When CuI (F-43m) is measured, the highest zone-centre phonon is 133 cm⁻¹ (single crystal, 80 K, Raman). r2SCAN+rVV10 predicts that β-copper(I) iodide in P-3m1 (remark: without LO-TO splitting) has a highest optical phonon frequency at Γ of 169 cm-1. In experiments on BaCO3 (Pnma), the highest zone-centre phonon is 1520 cm⁻¹ (unpolarised Raman). DFT (r2SCAN) gives orthorhombic barium carbonate in Pnma (remark: without LO-TO splitting) a highest optical phonon frequency at Γ of 1522 cm-1. DFT (r2SCAN) predicts that trigonal SrIr2O6 in P-31m (remark: without LO-TO splitting) has a highest optical phonon frequency at Γ of 671 cm-1. DFT (r2SCAN) predicts that IrPTe in P213 (remark: without LO-TO splitting) has a highest optical phonon frequency at Γ of 384 cm-1.